Simulation summary

ReMo₂Te₆ (space group C2/m)
functional: DFT-HSE06
remark: doubtful: it includes the strain energy of another functional's geometry
energy of formation: -0.09 eV per atom

tantalum disulfide (TaS₂) (space group R-3m)
functional: optB88-vdW
energy of formation: -1.32 eV per atom
lab value: TaS2 (P63/mmc): formation enthalpy = -354 kJ/mol (powder, Kubaschewski's thermochemical tables)

Pb6SSeTe4 (space group Cm)
functional: DFT-HSE06
shortest distance from Se to its first shell of neighbours: 3.022 Å
longest distance from Se to its first shell of neighbours: 3.249 Å

EuCa₆ (space group R-3), +2.4% biaxial strain in the (0001) plane, other dimensions held
functional: DFT-HSE06
calculated band gap: 0.00 eV

SrTa₂P₂O₁₁ (space group Cm)
functional: rSCAN
calculated band gap: 3.47 eV

Mo₃Rh₂Cu₃ (space group R32)
functional: MACE-MPA-0 (machine-learned potential)
lowest optical phonon at the zone centre (negative if imaginary): 86.37 cm⁻¹

ordered AlTeCl₀.₅Br₀.₅ (space group Cm)
functional: DFT (LDA)
calculated band gap: 2.15 eV

RbLiMgSe2 (space group I-4m2)
functional: DFT-PBEsol
elastic constant C33: 37.64 GPa
elastic constant C44: 8.37 GPa
Poisson's ratio (Hill average): 0.260
longitudinal speed of sound in a polycrystal: 3.444 km/s
transverse speed of sound in a polycrystal: 1.962 km/s
elastic Debye temperature: 220.3 K

tungsten disulfide (WS₂) (space group P-6m2), at 3 GPa
functional: rev-vdW-DF2
volume: 18.6 Å³ per atom
lab value: WS2 (R3m) at ambient pressure: volume = 17.74 Å³/atom (diffraction)

Li2Ge2Te3 (space group C2/m)
functional: DFT-r2SCAN
onset of strong absorption (10 per μm): 1.240 eV
reflectance at 589 nm: 51.89 %
refractive index at 589 nm: 3.581
extinction coefficient at 589 nm: 2.965
refractive index at 193 nm: 1.277
extinction coefficient at 193 nm: 1.611

ScIn₂BN₄ (space group R3m)
functional: DFT-PBEsol
energy of formation: -0.30 eV per atom

GaBP₂ (space group R3m)
functional: PET-OMat-S (machine-learned potential)
remark: without LO-TO splitting
top optical phonon: 747 cm⁻¹